## Sn2GeSiO8 [I-4]
LDA results
theoretical band gap: 1.4 eV

## rock-salt BaSe
GW (G0W0@PBE) results
theoretical band gap: 3.2 eV
experiment: band gap 3.6 eV

## MgCd5Se3Te3 [P3m1], +1% uniaxial strain along [0001]
GGA-PBEsol results
theoretical band gap: 0.3 eV

## 3R-InCuO2
GLLB-SC results
theoretical band gap: 1.6 eV

## ScPb2TaO6 [Amm2], -1% biaxial strain in the (001) plane
r²SCAN results
theoretical band gap: 3.3 eV

## Sn5CdO6 [Cm]
HSE06 results
theoretical band gap: 1.0 eV

## Ga3P2As [P3m1], on the lattice of Al3P2As
GW (G0W0@LDA) results
theoretical band gap: 1.6 eV

## YMn2Sb2 [P-3m1], at 6 GPa
LDA results
theoretical band gap: 0.0 eV

## ZrO2 [P42/nmc]
GW (G0W0@PBE) results
theoretical band gap: 5.6 eV
experiment: band gap 5.8 eV (tetragonal)

## Sc2InAlO6 [R3], -2% biaxial strain in the (0001) plane
HSE06 results
theoretical band gap: 5.9 eV

## normal spinel Mg2SnO4 [Fd-3m]
HSE06@PBE results
theoretical band gap: 3.5 eV

## WP [Fm-3m]
WC results
theoretical band gap: 0.0 eV
experiment: WP (B31, Pnma): band gap 0 eV (a metal, no gap)

## HgBaF2Cl2 [R-3m]
HSE06@PBE results
theoretical band gap: 4.5 eV

## VTiP2 [Imm2], (010) in-plane biaxial strain of +2.4%
GGA-PBE results
theoretical band gap: 0.0 eV

## Co2ZnO3 [C2/m], no spin
WC results
theoretical band gap: 0.0 eV

## TaAlO4 [C2/m], (001) in-plane biaxial strain of -2%
GGA-PBE results
theoretical band gap: 4.1 eV

## FePd [R-3m], -3% biaxial strain in the (10-10) plane, other dimensions held
GGA-PBE results
theoretical band gap: 0.0 eV

## NiZrF6 [Fm-3m]
r2SCAN+rVV10 results
theoretical band gap: 3.4 eV

## BiNbLi2O6 [R3], +2% [0001] uniaxial strain
LDA results
theoretical band gap: 1.6 eV

## NiKCsF6 [F-43m], same cell size and shape as CsRbNiF6
HSE06 results
theoretical band gap: 4.3 eV

## KH2PO3S [Cm]
GW (G0W0@PBE) results
theoretical band gap: 7.3 eV

## ZrCu [Cm], (010) in-plane biaxial strain of -3%
GGA-PBE results
theoretical band gap: 0.0 eV

## AlGa2P3 [P3m1]
HSE06@PBE results
theoretical band gap: 2.3 eV

## Cs2LiLaCl6 [P4/mmm], -3% biaxial strain in the (001) plane
r2SCAN0 results
theoretical band gap: 5.9 eV

## Al3GaP2As2 [Pm], (001) in-plane biaxial strain of +2%
HSE06 results
theoretical band gap: 2.1 eV

## Hg2SeS [P-4m2]
PBEsol+D3(BJ) results
theoretical band gap: 0.0 eV

## CuBa2HgO4 [P4/mmm]
RPBE+U results
theoretical band gap: 0.0 eV

## Al3In3P3Sb2As [Amm2]
PBE+D4 results
theoretical band gap: 0.0 eV

## Ti6CN5 [P-3m1]
WC results
theoretical band gap: 0.0 eV

## Nb6AsP5 [Cm]
r²SCAN results
theoretical band gap: 0.0 eV

## Ga6In2Te3Se5 [P3m1]
HSE06@PBE results
theoretical band gap: 1.1 eV

## Sb2Se2Te, atomically thin sheet, ε_biax = +1.5% in plane
HSE06@PBE results
theoretical band gap: 1.1 eV